formula; space group; case; functional; remark; volume [Å³ per atom]; experiment
rutile SnO2; P42/mnm; at 4.5 GPa; PET-MAD-S 1.6 (machine-learned potential); -; 11.8; SnO2 (P42/mnm) at ambient pressure: volume = 11.92 Å³/atom (diffraction)
HfV; Pm-3m; -; GGA-PBE; not the ground state; 18.3; -
PbCdI4; P2/m; -; rev-vdW-DF2; -; 39.2; -
trigonal Te; P3121; -; PBE+D3(BJ); -; 31.8; volume = 33.99 Å³/atom (diffraction)
GeSb2Te4; I-4m2; -; GGA-PBEsol; -; 30.7; -
TiGeO4; Cmmm; -0.8% biaxial strain in the (001) plane; rigid-ion Morse (force field); -; 9.8; -
TaNb2N3; C2/m; at 15 GPa; r²SCAN; -; 10.3; -
bct In; -; -; PBEsol+SOC; -; 25.5; volume = 25.49 Å³/atom (diffraction)
AlGe2TaO6; Fm-3m; -; PET-MAD-S 1.6 (machine-learned potential); -; 11.3; -
ordered Si0.25Ge0.75; P63mc; -; GFN1-xTB (tight binding); -; 23.7; -
cubic CaTiO3; -; at 1.5 GPa; GGA-PBEsol; -; 11.3; CaTiO3 (Pnma) at ambient pressure: volume = 11.17 Å³/atom (298 K, diffraction)
ordered LiTa0.5Nb0.5O3; R3; -0.8% biaxial strain in the (0001) plane; PET-MAD-S 1.6 (machine-learned potential); -; 10.4; -
6R-CaSi2; -; -; r²SCAN; -; 21.9; CaSi2 (P-3m1): volume = 22.25 Å³/atom (diffraction)
4H-SiC; P63mc; -2.4% biaxial strain in the (0001) plane; revPBE; -; 10.2; unstrained SiC (R3m): volume = 10.35 Å³/atom (diffraction)
alpha-CsPbBr3; -; +1.5% uniaxial strain along [110]; GGA-PBEsol; -; 40.5; unstrained CsPbBr3 (Pm-3m): volume = 40.45 Å³/atom (diffraction)
In4P2AsSb; Pmm2; -; GFN1-xTB (tight binding); -; 28.6; -
ordered PtGe0.5Si0.5; Pmn21; at 20 GPa; MACE-MPA-0 (machine-learned potential); -; 14.6; -
CoZr3Ni2Si3; P3m1; -2% biaxial strain in the (0001) plane; PET-MAD-S 1.6 (machine-learned potential); -; 16.4; -
Cd3SeTe2; P3m1; -; GGA-PBE; -; 34.0; -
Li8WO6; R-3; -3% biaxial strain in the (0001) plane; MACE-MPA-0 (machine-learned potential); -; 8.8; -
BaTaTe3; P63/mmc; at 1.5 GPa; GGA-PBEsol; -; 29.9; -
ordered Sn0.5Ge2.5Pb2; Imm2; -; SCAN; -; 31.2; -
ordered Mg0.375Zn0.625O; P3m1; P3m1 order with 25% unlike pairs; rigid-ion Morse (force field); -; 11.8; -
ZrNbCu2; Pmma; -; GGA-PBE; -; 16.4; -
CaCd2Sb2; P-3m1; -; GGA-PBEsol; -; 27.9; volume = 28.44 Å³/atom (diffraction)
In3AlGa2N6; P31m; -; PET-OMAD-S (machine-learned potential); -; 13.3; -
PbHfCSn; R3m; at 1 GPa; GGA-PBEsol; -; 22.7; -
LaYAl2O6; I-42m; -0.5% biaxial strain in the (001) plane; GGA-PBEsol; -; 10.4; -
Al3AsSb2; P3m1; -1.5% uniaxial strain along [11-20]; PET-OMat-S (machine-learned potential); -; 27.7; -
InAlCO; P63mc; -; GGA-PBE; -; 12.6; -
B2 NiAl; Pm-3m; at 1.5 GPa; BLYP; -; 12.5; NiAl (Pm-3m) at ambient pressure: volume = 11.96 Å³/atom (diffraction)
YF3; Fm-3m; -; DFT-LDA; -; 10.0; YF3 (Pnma): volume = 11.96 Å³/atom (diffraction)